DFT results

Formula  Space group  Case  measured  Functional  Remark  Average volume per atom [Å³/atom]
zinc-blende CdTe  F-43m  -1.2% biaxial strain in the (001) plane  unstrained CdTe (F-43m): volume = 34.01 Å³/atom (diffraction)  PBEsol  -  34
MgGeP2  P3m1  -  -  PBE  -  23
ordered Zr0.25Ti0.75N  P4/mmm  -  -  r2SCAN  -  10
2H-SiC  P63mc  initial structure: wurtzite  volume = 10.34 Å³/atom (diffraction)  PET-OMAD-S (machine-learned potential)  -  10
TaHfC2  P4/mmm  -  -  WC  -  12
AlInP2  P-4m2  -  -  GFN1-xTB (tight binding)  -  24
ordered Ba0.375Sr0.625  I4/mmm  -  -  r2SCAN  -  61
LaB6  Pm-3m  -  volume = 10.26 Å³/atom (diffraction)  AM05  -  10
KBa  Pm-3m  -  -  LDA  -  59
AgAl  P63/mmc  -  AgAl (R-3m): volume = 17.18 Å³/atom (diffraction)  r2SCAN  -  16
ZrAl2  P6/mmm  -  -  PBEsol  -  18
zinc-blende GaP  F-43m  -  volume = 20.24 Å³/atom (diffraction)  PBE+D3  doubtful  20